{"compound": "Sc2SnSe4", "space_group": "Fd-3m", "method": "GGA-PBEsol", "remark": "without LO-TO splitting", "top zone-centre optical mode [cm^-1]": 267}
{"compound": "Y2ZnIn", "space_group": "Fm-3m", "system": "+1.5% biaxial (110) strain at constant perpendicular cell length", "method": "HSE", "density of states within about 0.2 eV of the Fermi energy [states/eV per atom]": 0.532, "average electron speed at the Fermi level [10⁵ m/s]": 4.654, "energy difference ΔE with respect to the unstrained lattice [meV/atom]": 5.072, "mean in-plane stress (negative in compression) [GPa]": 2.126}
{"compound": "SrLaPt2Sb2", "space_group": "P-3m1", "method": "HSE", "minimum optical phonon frequency ω_min at the Γ point (imaginary modes negative) [cm^-1]": 22.27}
{"compound": "Y2Ag5PtP2", "space_group": "Fmm2", "method": "PET-MAD-S 1.6 (machine-learned potential)", "formation energy from the elements [eV per atom]": -0.54}
{"compound": "Ca2HgZn3O6", "space_group": "P3m1", "method": "HSE", "calculated energy band gap [eV]": 1.34}
{"compound": "Sr2ZnO2Cl2", "space_group": "C2/m", "method": "r²SCAN", "static k value": 11.0}
{"compound": "SnPb4Se2Te3", "space_group": "R3m", "method": "GGA-PBEsol", "unit-cell parameter a [Å]": 4.437, "lattice constant c [Å]": 54.32, "crystal density [g/cm³]": 8.004, "average distance from each atom to its closest neighbor [Å]": 3.113}
{"compound": "CaIn2SnO6", "space_group": "R3", "system": "at 9 GPa", "method": "r²SCAN", "remark": "without LO-TO splitting", "top zone-centre optical mode [cm^-1]": 663}
{"compound": "Zr3In", "space_group": "P63/mmc", "method": "r²SCAN", "density of states within about 0.2 eV of the Fermi energy [states/eV per atom]": 0.894}
{"compound": "V4TeSe", "space_group": "Imma", "method": "r²SCAN+rVV10", "formation energy from the elements [eV per atom]": -0.36}
{"compound": "K2MgGeSe4", "space_group": "I-42m", "system": "+2.4% biaxial strain parallel to (110)", "method": "r²SCAN", "minimum optical phonon frequency ω_min at the Γ point (imaginary modes negative) [cm^-1]": 75.70, "orientationally averaged electronic relative permittivity ε_r,∞": 4.603, "n_∞ (orientational average)": 2.145}
{"compound": "orthorhombic beryllium silicon nitride", "space_group": "Pna21", "system": "at 10 GPa", "method": "HSE06+BSE", "index of refraction at 589 nm (excitons included)": 2.150}
{"compound": "Sr2RuH6", "space_group": "Fm-3m", "system": "+2% biaxial strain parallel to (001)", "method": "r²SCAN", "minimum optical phonon frequency ω_min at the Γ point (imaginary modes negative) [cm^-1]": 126.8, "orientationally averaged electronic relative permittivity ε_r,∞": 3.956, "n_∞ (orientational average)": 1.989, "n_e − n_o": -0.007}
{"compound": "CuC4N2H4Cl2", "space_group": "C2/m", "system": "at 3 GPa", "method": "rVV10", "mean atomic volume [A^3/atom]": 10.5, "lab value": "CuC4N2H4Cl2 (C2/m) at ambient pressure: volume 11.66 Å³/atom (293 K, diffraction)"}
{"compound": "ScHfAuZn", "space_group": "P4mm", "method": "GGA-PBEsol", "minimum optical phonon frequency ω_min at the Γ point (imaginary modes negative) [cm^-1]": 87.27}
{"compound": "CoNi3Si8", "space_group": "Pm-3m", "system": "-1.5% uniaxial deformation along [110]", "method": "MACE-MPA-0 (machine-learned potential)", "mean atomic volume [A^3/atom]": 13.2}